Simulation summary

crystal & symmetry & case & observed & theory & remark & result \\
\hline
GaTlK$_{2}$Se$_{6}$ & Cm & - & - & DFT-PBEsol & doubtful: the cell and its end members may not have kept one structure & alloy formation enthalpy from the Cmc21 parent compounds KTlSe$_{3}$ and KGaSe$_{3}$ 63.80 meV per atom \\
WNbTaSi$_{6}$ & P2 & - & - & DFT-PBEsol & - & heat of formation -0.54 eV per atom \\
AlSr$_{2}$O$_{3}$H & I4mm & +1.5% biaxial strain in the (110) plane & - & DFT-r2SCAN & - & (110) out-of-plane strain -0.434 % \\
Fr2RhF5 & P4/mmm & -1% biaxial strain in the (001) plane & - & DFT-HSE06 & - & magnetic moment 0.00 μB per atom \\
AlInN$_{2}$ & P3m1 & +1% biaxial strain in the (11-20) plane, other dimensions held & Al0.5In0.5N (alloy, wurtzite, P63mc): optical gap 2.56 eV (film, sputtered on sapphire, degenerate n-type 10^20-10^21 cm-3, Burstein-Moss shifted) & OFR2 & - & theoretical band gap 0.82 eV \\
Al$_{2}$InBSb$_{4}$ & R3m & - & - & DFT-PBEsol & - & Debye temperature from elastic constants 255.4 K \\
Hf$_{3}$Sr$_{2}$O$_{8}$ & C2/m & at 4.5 GPa & - & DFT-r2SCAN & - & a-axis length 11.64 Å; b lattice parameter 6.458 Å; unit-cell parameter c 5.407 Å; density ρ 7.330 g/cm³; mean nearest-neighbour (NN) spacing 2.110 Å; min. Hf–1NN distance 2.027 Å \\
montroydite (HgO) & Pnma & +2% biaxial strain in the (001) plane & - & rVV10 & - & min. optical phonon freq. at Γ (imag. as negative) 36.94 cm^-1 \\
WMo2Cr & P4/mmm & - & - & DFT-PBEsol & - & heat of formation 0.06 eV per atom \\
B8 AlP & - & at 4 GPa & - & DFT-PBEsol & - & min. optical phonon freq. at Γ (imag. as negative) 208.1 cm^-1 \\
CoIrV & P6$_{3}$/mmc & +1.5% biaxial strain in the (0001) plane & - & DFT-r2SCAN & - & min. optical phonon freq. at Γ (imag. as negative) 106.1 cm^-1 \\
rhombohedral WS$_{2}$ & - & -2.4% biaxial strain in the (0001) plane & unstrained WS2 (R3m): volume 17.74 Å³/atom (diffraction) & PET-MAD-S 1.6+D3(BJ) (machine-learned potential) & - & volume per atom 17.1 Å³/atom \\
Hf3ZrCl8 & R3m & - & - & r2SCAN+rVV10 & - & theoretical band gap 1.04 eV \\
Al$_{2}$In$_{3}$P$_{4}$Sb & R3m & - & - & PET-MAD-S 1.6 (machine-learned potential) & - & elastic stiffness coefficient c$_{44}$ 27.60 GPa; Voigt-Reuss-Hill Poisson ratio ν$_{VRH}$ 0.294; calculated Vickers hardness (empirical relation) 4.606 GPa; longitudinal sound speed in the polycrystalline material 4.983 km s⁻¹; shear sound speed (polycrystalline) 2.690 km s⁻¹; Debye temperature from elastic constants 304.2 K \\
La$_{2}$O$_{2}$Te & I4/mmm & +0.75% uniaxial strain along [110] & - & DFT-HSE06 & - & theoretical direct gap E$_{g}$,dir 3.053 eV \\
HfTi$_{5}$CN$_{5}$ & P3m1 & - & - & DFT-HSE06 & - & volume per atom 9.8 Å³/atom \\